Simulation summary

crystal & space group & case & measured & method & result \\
\hline
B1 CaSe & - & - & density 3.82 g/cm³, a = 5.91 Å (host lattice for dilute Eu2+ doping) & DFT (PBEsol) & density 3.898 g/cc; average nearest-neighbor distance 2.938 Å; a-axis length 5.876 Å; average Ca-site bond length (6 nearest neighbors) 2.938 Å \\
CaI2 & Pnnm & - & CaI2 (P-3m1): density 3.956 g/cm³ & DFT (PBEsol) & density 4.078 g/cc; average nearest-neighbor distance 3.092 Å; a-axis length 7.015 Å; lattice constant b 7.490 Å; lattice constant c 4.555 Å; average I-site bond length (3 nearest neighbors) 3.104 Å \\
C₂MoTi & P3̄m1 & - & - & DFT (PBEsol) & density 6.671 g/cc; average nearest-neighbor distance 2.188 Å; a-axis length 3.007 Å; lattice constant c 5.334 Å; average Ti-site bond length (6 nearest neighbors) 2.186 Å \\
cubic H₂Lu & - & (001)-plane biaxial strain: +1.5% & unstrained H2Lu (fluorite, Fm-3m): density 9.22 g/cm³ & DFT (PBEsol) & density 9.488 g/cc; average nearest-neighbor distance 2.159 Å; shortest H–neighbor distance in the first coordination shell 2.159 Å; maximum distance from H to its first-shell neighbors 2.159 Å; strain along the (001) plane normal -1.323 % \\
Hf₃O₈Sn & Immm & - & - & DFT (PBEsol) & density 8.776 g/cc; average nearest-neighbor distance 2.071 Å; a-axis length 6.404 Å; lattice constant b 6.779 Å; lattice constant c 6.818 Å; average nearest-neighbor distance around Sn (CN = 6) 2.079 Å \\
In₂Na₃S₆Sc & C2/m & - & - & DFT (PBEsol) & density 3.626 g/cc; average nearest-neighbor distance 2.669 Å; a-axis length 6.545 Å; lattice constant b 11.34 Å; lattice constant c 6.966 Å; conventional unit-cell parameter β 108.3 ° \\
Al₂C₂HfW₃ & P3m1 & - & - & DFT (PBEsol) & density 12.22 g/cc; average nearest-neighbor distance 2.288 Å; a-axis length 3.053 Å; lattice constant c 13.60 Å; average Hf-site bond length (3 nearest neighbors) 2.207 Å \\
rock salt ScSe & Fm3̄m & - & a = 5.398 Å (NaCl type, 298 K) & DFT (PBEsol) & density 5.241 g/cc; average nearest-neighbor distance 2.698 Å; a-axis length 5.395 Å; average Se-site bond length (6 nearest neighbors) 2.698 Å \\
O₄SiTi & Cmmm & - & - & DFT (PBEsol) & density 4.274 g/cc; average nearest-neighbor distance 1.822 Å; a-axis length 6.225 Å; lattice constant b 6.283 Å; lattice constant c 2.780 Å; average Ti-site bond length (6 nearest neighbors) 1.936 Å \\
PSY₂ & P4/mmm & - & - & DFT (PBEsol) & density 4.727 g/cc; average nearest-neighbor distance 2.762 Å; average nearest-neighbor distance around S (CN = 6) 2.766 Å; average nearest-neighbor distance around P (CN = 6) 2.766 Å \\
LaSi2 & I4/mmm & - & LaSi2 (tetragonal, ThSi2 type, I41/amd): density 5 g/cm³ & DFT (r2SCAN) & density 4.126 g/cc; average nearest-neighbor distance 2.468 Å; a-axis length 4.374 Å; lattice constant c 8.207 Å; mean radius of the first coordination shell around the silicon site 2.201 Å \\
zinc blende SZn & - & (001)-plane biaxial strain: -2% & unstrained SZn (sphalerite, F-43m): density 4.09 g/cm³ & DFT (PBEsol) & density 4.295 g/cc; average nearest-neighbor distance 2.305 Å; shortest S–neighbor distance in the first coordination shell 2.305 Å; maximum distance from S to its first-shell neighbors 2.305 Å \\
MoPt₂ & Immm & - & a = 2.765, b = 3.938, c = 8.296 Å (diffraction, on the paper's own axes) & DFT (PBEsol) & density 18.11 g/cc; average nearest-neighbor distance 2.714 Å; a-axis length 2.743 Å; lattice constant b 3.935 Å; lattice constant c 8.260 Å; average Mo-site bond length (12 nearest neighbors) 2.755 Å \\
Bi2O2S & P-3m1 & - & - & DFT (PBEsol) & density 8.798 g/cc; average nearest-neighbor distance 2.458 Å; a-axis length 3.942 Å; lattice constant c 6.762 Å; average Bi-site bond length (4 nearest neighbors) 2.366 Å \\
cubic ReO3 & Pm-3m & +1.2% biaxial strain in the (001) plane & unstrained ReO3 (Pm-3m): density 7.43 g/cm³ & DFT (PBEsol) & density 7.234 g/cc; average nearest-neighbor distance 1.883 Å; shortest Re–neighbor distance in the first coordination shell 1.870 Å; maximum distance from Re to its first-shell neighbors 1.896 Å; strain along the (001) plane normal -0.196 % \\
BeF₂ & P6₂22 & - & a = 4.9, c = 5.38 Å (diffraction); BeF2 (amorphous): density 1.986 g/cm³ (298 K) & DFT (r2SCAN) & density 2.143 g/cc; lattice constant c 5.335 Å; shortest interatomic distance involving Be 1.545 Å \\
F₃HK₄ & Pm3̄m & - & - & DFT (PBEsol) & density 2.344 g/cc; average nearest-neighbor distance 2.668 Å; a-axis length 5.335 Å; average nearest-neighbor distance around F (CN = 6) 2.668 Å; average nearest-neighbor distance around H (CN = 6) 2.668 Å \\
Al3InN4 & Cm & - & - & DFT (PBEsol) & density 4.493 g/cc; average nearest-neighbor distance 1.920 Å; a-axis length 11.78 Å; lattice constant b 3.206 Å; lattice constant c 5.574 Å; conventional unit-cell parameter β 117.8 ° \\
sphalerite SeZn & - & under uniaxial strain of -2.4% in the [001] direction & unstrained SeZn (F-43m): density 5.27 g/cm³ (300 K) & DFT (PBEsol) & density 5.405 g/cc; average nearest-neighbor distance 2.434 Å; shortest Zn–neighbor distance in the first coordination shell 2.434 Å; maximum distance from Zn to its first-shell neighbors 2.434 Å; mean strain normal to the load axis 0.921 % \\
perovskite KZnF3 & Pm-3m & - & density 4.024 g/cm³ (cubic perovskite, 295 K, X-ray density), a = 4.05 Å & DFT (PBEsol) & density 4.012 g/cc; average nearest-neighbor distance 2.197 Å; a-axis length 4.058 Å; average Zn-site bond length (6 nearest neighbors) 2.029 Å \\
BIn₂P₃ & I4̄m2 & - & - & DFT (PBEsol) & density 4.600 g/cc; average nearest-neighbor distance 2.302 Å; a-axis length 3.747 Å; lattice constant c 17.14 Å; average B-site bond length (4 nearest neighbors) 2.131 Å \\
GaInN2 & R3m & - & - & DFT (PBEsol) & density 6.582 g/cc; average nearest-neighbor distance 1.992 Å; a-axis length 3.350 Å; lattice constant c 16.55 Å; average In-site bond length (4 nearest neighbors) 2.122 Å \\
B1 LaSe & - & (001)-plane biaxial strain: +1.5% & - & DFT (PBEsol) & density 6.460 g/cc; average nearest-neighbor distance 3.001 Å; shortest Se–neighbor distance in the first coordination shell 3.001 Å; maximum distance from Se to its first-shell neighbors 3.055 Å; strain along the (001) plane normal -0.284 % \\
CdPb₃ & Pm3̄m & - & - & DFT (r2SCAN) & density 10.42 g/cc; average nearest-neighbor distance 3.459 Å; a-axis length 4.891 Å; average nearest-neighbor distance around Pb (CN = 12) 3.459 Å; average nearest-neighbor distance around Cd (CN = 12) 3.459 Å \\
NbGeSb & P4/nmm & - & - & DFT (PBEsol) & density 8.516 g/cc; average nearest-neighbor distance 2.735 Å; a-axis length 3.698 Å; lattice constant c 8.194 Å; average Nb-site bond length (9 nearest neighbors) 2.820 Å \\
Ca₄O₃S & Pm3̄m & - & - & DFT (PBEsol) & density 3.095 g/cc; average nearest-neighbor distance 2.526 Å; a-axis length 5.052 Å; average nearest-neighbor distance around S (CN = 6) 2.526 Å; average nearest-neighbor distance around O (CN = 6) 2.526 Å \\
AlGaP₂ & R3m & - & - & DFT (PBEsol) & density 3.252 g/cc; average nearest-neighbor distance 2.360 Å; a-axis length 3.855 Å; lattice constant c 18.88 Å; average Ga-site bond length (4 nearest neighbors) 2.360 Å \\
AlTi & P6̄m2 & 3/3 superlattice & AlTi (P4/mmm): density 3.8 g/cm³ (stoichiometric binary) & DFT (PBEsol) & density 3.792 g/cc; average nearest-neighbor distance 2.794 Å; a-axis length 2.904 Å; lattice constant c 13.47 Å; average nearest-neighbor distance around Ti (CN = 12) 2.855 Å; average nearest-neighbor distance around Al (CN = 12) 2.850 Å \\
InNTi₃ & Pm3̄m & - & density 6.15 g/cm³ (cubic, X-ray density), a = 4.19 Å (powder) & DFT (PBEsol) & density 6.326 g/cc; average nearest-neighbor distance 2.247 Å; a-axis length 4.151 Å; average N-site bond length (6 nearest neighbors) 2.075 Å \\
AlCu & Pmmn & - & AlCu (body-centered orthorhombic): density 5.13 g/cm³ & DFT (PBEsol) & density 5.704 g/cc; average nearest-neighbor distance 2.498 Å; a-axis length 2.808 Å; lattice constant b 3.659 Å; lattice constant c 5.131 Å; average Cu-site bond length (12 nearest neighbors) 2.646 Å \\
zinc blende BeSe & F4̄3m & - & density 4.315 g/cm³ (sphalerite), a = 5.139 Å (sphalerite, 298 K) & DFT (PBEsol) & density 4.345 g/cc; average nearest-neighbor distance 2.219 Å; a-axis length 5.124 Å; average Se-site bond length (4 nearest neighbors) 2.219 Å \\
zinc blende AsB & - & (001)-plane biaxial strain: +1.5% & unstrained AsB (F-43m): density 5.22 g/cm³ & DFT (PBEsol) & density 5.119 g/cc; average nearest-neighbor distance 2.083 Å; shortest As–neighbor distance in the first coordination shell 2.083 Å; maximum distance from As to its first-shell neighbors 2.083 Å; strain along the (001) plane normal -0.796 % \\